[PBE+D3(BJ)] 3R-molybdenum disulfide, +0.75% isotropic strain within the (0001) plane (remark: without LO-TO splitting): highest zone-center phonon = 460 cm⁻¹; vs expt.: unstrained MoS2 (P63/mmc): highest zone-centre phonon = 470 cm⁻¹ (300 K, infrared reflectivity)
[PBE] TaNbN2 (Imm2, No. 44): transverse speed of sound in a polycrystal = 4.601 km/s, elastic Debye temperature = 681.2 K
[PBEsol] SnSi5 (I-4m2, No. 119), ε_[100] = -1.2%, uniaxial: volume = 22.0 Å³ per atom
[PET-OMat-S (machine-learned potential)] MnMo (Pm-3m, No. 221): longitudinal speed of sound in a polycrystal = 5.327 km/s, transverse speed of sound in a polycrystal = 2.343 km/s, elastic Debye temperature = 332.0 K
[LDA] AgIn (P3m1, No. 156), +2.4% isotropic strain within the (0001) plane (remark: doubtful: the k-mesh, or the interpolation on it, may be too coarse): density of states within about 0.2 eV of the Fermi level = 0.352 states/eV per atom
[PBE] GeSc2Se2Te2 (Imm2, No. 44): formation energy = -0.97 eV per atom
[PBEsol] defect chalcopyrite zinc indium selenide, +2% isotropic strain within the (001) plane: mean in-plane stress, positive in tension = 0.927 GPa
[LDA] wurtzite SiGe (P63mc): elastic Debye temperature = 456.3 K
[PET-OMat-S (machine-learned potential)] LaCoCuSi2 (I-4m2): formation energy = -0.59 eV per atom
[PW91] MoGaAs (I4mm, No. 107), -0.8% isotropic strain within the (110) plane: density of states within about 0.2 eV of the Fermi level = 0.208 states/eV per atom, mean Fermi velocity = 3.550 10⁵ m/s
[MACE-MPA-0 (machine-learned potential)] Cu3SbS4 (I-43m, No. 217): lowest optical phonon at the zone centre (negative if imaginary) = -137.4 cm⁻¹
[r2SCAN] Nb2S3Se (P3m1, No. 156) (remark: doubtful: it includes the strain energy of another functional's geometry): formation energy = -1.13 eV per atom
[PBE] Co2Cu3Al5 (P4/mmm, No. 123) (remark: without LO-TO splitting): highest zone-center phonon = 383 cm⁻¹
[LDA] Ru2PtNi (P3m1, No. 156), -1.5% isotropic strain within the (0001) plane: mean Fermi velocity = 3.237 10⁵ m/s
[LDA] Sn3GeO4 (Cm, No. 8) (remark: doubtful: the cell's symmetry or starting geometry may have kept it from a lower structure): electron effective mass = 0.31 electron masses
[PBE+D3] NaBiS2 (sodium bismuth sulfide) (R-3m, No. 166): mean electronic relative permittivity = 8.347
[rev-vdW-DF2] Bi2O2Te (bismuth oxytelluride) (R3m, No. 160): lattice constant a = 3.852 Å, lattice constant c = 25.16 Å, density = 8.898 g/cm³, mean distance to the nearest neighbour = 2.574 Å
[PBEsol] LaBiFe2O6 (R3), spins alternating (0001) planes: volume = 11.9 Å³ per atom
[PW91] SrTiSi2 (Pmc21), at 4 GPa: density of states within about 0.2 eV of the Fermi level = 0.814 states/eV per atom
[MACE-MPA-0+D3(BJ) (machine-learned potential)] Mg4TiSiO8 (F-43m, No. 216): volume = 10.1 Å³ per atom
[PBE] Pb2ZrSnSe6 (Cm, No. 8), +0.75% shear, axes [100] and [010]: hole mass (harmonic mean over directions) = 1.069 m_e
[PBE] In3GaS4, freestanding sheet, ε_biax = +1% in plane: calculated smallest direct gap = 1.957 eV
[LDA] zinc-blende GaN (F-43m), +0.75% uniaxial strain along [001]: mean electronic relative permittivity = 6.160, long-wavelength refractive index (mean over directions) = 2.482; vs expt.: unstrained GaN (zinc blende, F-43m): electronic permittivity = 5.35 (single crystal, 300 K); unstrained GaN (zincblende, F-43m): refractive index = 2.25 (at 1550 nm)
[GFN1-xTB (tight binding)] Co3Ni2Si10 (Immm, No. 71), -3% isotropic strain within the (100) plane: volume = 13.7 Å³ per atom
[GW (G₀W₀@PBE)] HfSnTe2Se2 (C2): calculated band gap = 1.28 eV
[PBEsol] Ba3ZrNb2O9 (P-3m1, No. 164): density = 6.653 g/cm³, mean distance to the nearest neighbour = 2.208 Å, lattice constant a = 5.810 Å, lattice constant c = 7.112 Å, mean distance from the Nb site to its 6 nearest neighbours = 2.031 Å
[PBE] smithsonite (zinc carbonate), +3% isotropic strain within the (10-10) plane: lattice constant c = 15.70 Å, density = 4.108 g/cm³, mean distance to the nearest neighbour = 1.459 Å, shortest distance from Zn to its first shell of neighbours = 2.103 Å, longest distance from Zn to its first shell of neighbours = 2.244 Å, strain normal to the (10-10) plane = -2.133 %; vs expt.: unstrained ZnCO3 (R-3c): a = 4.646, c = 15.002 Å (single crystal, single-crystal X-ray diffraction); unstrained ZnCO3 (smithsonite, R-3c): density = 4.4 g/cm³
[PET-MAD-S 1.6 (machine-learned potential)] Al3P2As (C222, No. 21): volume = 21.3 Å³ per atom
[HSE06@PBE] TlI (thallium iodide) (Pm-3m, No. 221), lattice fixed to that of CsI: calculated band gap = 2.76 eV; vs expt.: unstrained TlI (Cmcm): band gap = 2.8 eV
[r2SCAN] InCl, sheet: calculated smallest direct gap = 3.270 eV
[Stillinger-Weber (force field)] HgZnSSe (R3m): bulk modulus = 70 GPa
[MACE-MPA-0 (machine-learned potential)] TaVNb2O10 (P1), -4.5% biaxial strain in the (010) plane: volume = 13.5 Å³ per atom